Computed values

DFT (LDA) predicts that bct Sn [I4/mmm] has a mean atomic volume of 25.9 A^3/atom. Measurements on it find a volume of 29.51 Å³/atom (diffraction).
DFT-PBEsol predicts that GaAl4As5 [I-4] has a mean atomic volume of 23.0 A^3/atom.
PET-OMat-S (machine-learned potential) predicts that ordered PtGe0.5Si0.5 [No. 31] has a mean atomic volume of 16.1 A^3/atom.
DFT-PBEsol predicts that D019 Ti3Sn [No. 194] has a mean atomic volume of 17.4 A^3/atom.